Computed values

With r2SCAN meta-GGA, we obtain for Tl3HgTeO5 [P-1, #2] a r2SCAN high-frequency relative permittivity of 6.61. Calculations on Mg2C3 (magnesium sesquicarbide) [C2/m, #12] with r2SCAN meta-GGA yield a ρ of 2.59 g/cm3 and an E_coh of 5.14 eV/atom. When it is measured, the density is 2.58 g/cm³ (β, monoclinic). With r2SCAN meta-GGA, we obtain for WCo2Ir4Ga [P4/mmm] a cell volume per atom of 13.6 Å^3/atom. Calculations on Mn2WO6 [P-31c, #163] with r²SCAN+rVV10 yield a net magnetic moment μ of 0.22 Bohr magnetons per atom. Calculations on NiMn2Cl6 [P-1, #2] with r²SCAN+U+rVV10 yield a ρ of 3.34 g/cm3 and an energy relative to competing phases of 38 meV per atom. Calculations on KGd3S5 [Cmcm, #63] with GGA-PBE yield a net magnetic moment μ of 0.00 Bohr magnetons per atom. With r²SCAN+rVV10, we obtain for CsHg4Cl5 [Immm, #71] a net magnetic moment μ of 0.00 Bohr magnetons per atom. With r²SCAN+U+rVV10, we obtain for K3Fe2Cl9 [Cm, #8] a theoretical minimum vertical gap between the valence and conduction bands of 2.13 eV. Calculations on NbSiS2Br6 [P-1, #2] with HSE06 hybrid DFT yield a theoretical energy band gap of 2.60 eV. Calculations on RbNiFeF6 [P-6m2, #187] with r2SCAN meta-GGA yield a ΔEf of -2.55 eV/atom. With r2SCAN meta-GGA, we obtain for CsAlSiS4 [I-4, #82] a cell volume per atom of 28.9 Å^3/atom. With HSE06 hybrid DFT, we obtain for Ba5Ti3O11 [Amm2, #38] a theoretical energy band gap of 3.63 eV. With r2SCAN meta-GGA, we obtain for Ca2Ir2Si [C2/c, #15] a cell volume per atom of 20.2 Å^3/atom. In the lab, Ca2Ir2Si (C2/c) shows a volume of 20.21 Å³/atom (diffraction). With r²SCAN+U+rVV10, we obtain for CoO [P42/mnm] a current spin polarization along the optimal direction of 0.0 %, a largest altermagnetic band splitting of 0.00 eV, a mean altermagnetic band splitting of 0.000 eV and an E(lowest non-altermagnetic order) − E(lowest altermagnetic order) of -18.4 meV per magnetic atom. Calculations on Li2HgSn [P4/nmm, #129] with r2SCAN meta-GGA yield a ΔEf of -0.32 eV/atom. With GGA-PBE, we obtain for Sb2O3 (antimony trioxide) [Cmcm, #63] a theoretical energy band gap of 3.44 eV. Measurements on Sb2O3 (phase not stated) find a band gap of 4.2 eV. Calculations on LaPO4 (lanthanum phosphate) [P6222, #180] with r2SCAN meta-GGA yield a cell volume per atom of 16.3 Å^3/atom. In experiments on LaPO4 (P21/c), the volume is 12.66 Å³/atom (diffraction). With HSE06 hybrid DFT, we obtain for BeCO3·H2O [Cc, #9] a net magnetic moment μ of 0.00 Bohr magnetons per atom. With r²SCAN+rVV10, we obtain for CuAu-ordered copper aluminum disulfide a ρ of 3.54 g/cm3, an energy relative to competing phases of 12 meV per atom and an E_coh of 4.46 eV/atom. In experiments on CuAlS2 (chalcopyrite, I-42d), the density is 3.47 g/cm³. Calculations on MnCu [P63/mmc] with GGA-PBE yield a cell volume per atom of 12.4 Å^3/atom. Calculations on AgCdCrF5 [Pmmm, #47] with r²SCAN+U yield a ρ of 4.27 g/cm3 and an energy relative to competing phases of 359 meV per atom. With GW (G₀W₀@HSE06), we obtain for Ag2PdBr6 [C2/m, #12] (start: HSE06) a theoretical energy band gap of 0.81 eV. With r2SCAN meta-GGA, we obtain for Li2V7O9 [P-1, #2] a ΔEf of -2.39 eV/atom. Calculations on Y3Bi4O8Cl5 [P4mm, #99] with r²SCAN+rVV10 yield a ρ of 6.85 g/cm3 and an E_coh of 5.05 eV/atom.